DFT results

| Formula | Symmetry | Case | Method | Computed VBM–CBM gap [eV] | measured |
|---|---|---|---|---|---|
| InAl₂GaN₃Sb | P1, triclinic | - | HSE | 0.0 | - |
| YNbO₄ | Cmmm, orthorhombic | - | GW (G0W0@LDA) | 3.7 | YNbO4 (monoclinic fergusonite, C2/c): band gap = 4.56 eV (powder, 300 K, diffuse reflectance) |
| RuB₄ | Pnnm, orthorhombic | on the lattice of FeB4 | WC | 0.0 | - |
| InGa₂AlAs₄ | R3m, rhombohedral | - | HSEsol | 0.7 | - |